PBE0@PBE gives GaB3N2P2 (space group Imm2, #44) a calculated smallest valence-to-conduction band gap at the same k-point of 3.312 eV. rev-vdW-DF2 gives K2PbClF6 (space group Fm-3m, #225) (under 0.5 GPa pressure) an atomic volume of 21.1 Å³ per atom. MEAM (force field) gives FeCo4 (space group I4/mmm) (-1% uniaxial strain along [100]) an atomic volume of 11.2 Å³ per atom. r2SCAN+SOC predicts that rutile WO2 (space group P42/mnm) (-3% biaxial strain in the (110) plane, other dimensions held) has a N(E) within ~0.2 eV of EF of 0.196 states/eV per atom. rVV10 gives W2Se3Te (space group Imm2) (Imm2 order with 36% unlike pairs) (remark: doubtful) an electron band mass of 0.55 mₑ. GGA-PBEsol predicts that tetragonal WSi2 (space group I4/mmm, #139) has an atomic volume of 13.4 Å³ per atom. Measurements on it find a volume of 13.48 Å³/atom (diffraction). GGA-PBEsol predicts that La2AlAs3 (space group P-6m2) (at 1 GPa) has a N(E) within ~0.2 eV of EF of 0.515 states/eV per atom. GFN1-xTB (tight binding) gives Ti2CN (space group Pmmn) (+0.8% uniaxial strain along [010]) an energy difference ΔE with respect to the unstrained lattice of 0.689 meV atom⁻¹ and a σ (uniaxial, tension positive) of 2.592 GPa. GGA-PBEsol gives ordered ZnS0.5Se0.25Te0.25 (space group Pmm2, #25) a shear modulus (VRH average) of 29.40 GPa, an E_VRH of 76.89 GPa, a Poisson's ratio (Hill) of 0.308, a longitudinal sound velocity vl (polycrystalline) of 4.595 km/s and an aggregate shear-wave velocity VS of 2.422 km/s. PW91 gives Cu3TeS3Cl (space group R3m, #160) an electron band mass of 0.37 mₑ. HSEsol predicts that a two-dimensional (2D) nanosheet of InBiSTe2 (remark: doubtful) has an ionization potential (IP) of 5.90 eV. GGA-PBEsol predicts that AuS (space group F-43m) has an atomic volume of 21.5 Å³ per atom. GGA-PBEsol gives GdScFe4 (space group F-43m, #216) (under 6 GPa pressure) (remark: not the ground state) an atomic volume of 13.7 Å³ per atom. GFN1-xTB (tight binding) gives ordered Ge0.1875Si0.8125 (space group Cm, #8) (uniaxial [100] strain of -2%) (remark: doubtful: the gap is so narrow that the bands may be inverted) a harmonic mean of the directional hole effective masses of 0.271 mₑ. GGA-PBEsol gives Ru3SnC (space group Pm-3m, #221) an atomic volume of 13.3 Å³ per atom. LDA+U gives Ta3SbN4O4 (space group Cm, #8) (remark: doubtful) a harmonic mean of the directional hole effective masses of 1.112 mₑ. GGA-PBEsol predicts that PtNi3GeSi3 (space group Pm, #6) (biaxial ε∥ = -1%, (001) plane) has a distance from nickel to the furthest atom in its first coordination sphere of 2.823 angstrom and a (001) out-of-plane strain of 1.037 %. rigid-ion Morse (force field) predicts that ordered Ba0.5Sr0.5ZrO3 (space group I4/mmm, #139) has an atomic volume of 14.6 Å³ per atom. GGA-PBE gives HfO2 (space group P4_2/nmc, #137) (ε_biax = -3% in the (110) plane, all other strains zero) an average nearest-neighbor distance of 2.059 angstrom, a shortest Hf–X distance (X in the first shell) of 2.059 angstrom and a distance from hafnium to the furthest atom in its first coordination sphere of 2.059 angstrom. LAK gives InSc3O6 (space group Cm, #8) (remark: doubtful: it includes the strain energy of another functional's geometry) a ΔHf of -3.35 eV per atom. PET-MAD-S 1.6+D3(BJ) (machine-learned potential) gives CdPtBr6 (space group R-3m, #166) a lowest optical-branch frequency at the BZ center (negative for an imaginary mode) of -33.24 cm-1. GGA-PBEsol gives ordered Cd0.25Zn0.75Te (space group P3m1, #156) (biaxial ε∥ = +1.2%, (0001) plane) a harmonic mean of the directional hole effective masses of 0.218 mₑ, an energy difference ΔE with respect to the unstrained lattice of 2.191 meV atom⁻¹ and a mean biaxial stress (tension positive) of 1.076 GPa. GGA-PBEsol predicts that Sc4YN5 (space group I4/mmm, #139) (uniaxial [001] strain of +1%) has an a of 3.226 angstrom, a lattice parameter c of 22.96 angstrom, a ρ_calc of 4.709 g/cc, an average nearest-neighbor distance of 2.227 angstrom, a shortest N–X distance (X in the first shell) of 2.213 angstrom and a distance from nitrogen to the furthest atom in its first coordination sphere of 2.411 angstrom. AM05 predicts that Ge3N2O3 (space group Cmc21) has a calculated band gap of 1.47 eV. LDA predicts that Ge7Si5 (space group Cm, #8) (remark: doubtful: the gap is so narrow that the bands may be crossed or inverted) has a calculated smallest valence-to-conduction band gap at the same k-point of 0.135 eV. GGA-PBE predicts that ZrTi2N3 (space group I4/mmm, #139) (biaxial ε∥ = -2%, (001) plane) has an atomic volume of 10.3 Å³ per atom. rev-vdW-DF2 predicts that Li7Sn2 (space group Cmmm, #65) (uniaxial [010] strain of +0.5%) has an atomic volume of 18.0 Å³ per atom. In experiments on unstrained Li7Sn2 (Cmmm), the volume is 17.84 Å³/atom (diffraction). PET-OMat-S (machine-learned potential) gives CrTaO4 (space group Pmn2_1, #31) a lowest optical-branch frequency at the BZ center (negative for an imaginary mode) of 60.51 cm-1. GGA-PBEsol gives NiAg2Al5 (space group Pmm2, #25) (biaxial ε∥ = -2.4%, (001) plane) a distance from silver to the furthest atom in its first coordination sphere of 2.962 angstrom and a (001) out-of-plane strain of 4.031 %. GFN1-xTB (tight binding) predicts that 15R-SiC has a harmonic mean of the directional hole effective masses of 1.011 mₑ. In experiments on SiC (α, hexagonal, P63mc), the hole mass is 1 m_e. GGA-PBE gives Ga6PAs2Sb3 (space group Pm, #6) an a of 5.920 angstrom, a lattice parameter b of 4.204 angstrom, a lattice parameter c of 12.64 angstrom, a ρ_calc of 5.090 g/cc, an average nearest-neighbor distance of 2.512 angstrom and a β (conventional cell) of 90.03 °. GGA-PBE gives Hg2MoO4 (space group I4/mmm, #139) (lattice parameters set to Hg2CrO4 values) an average nearest-neighbor distance of 2.064 angstrom and a mean bond length between the Mo site and its 4 nearest neighbours of 1.783 angstrom.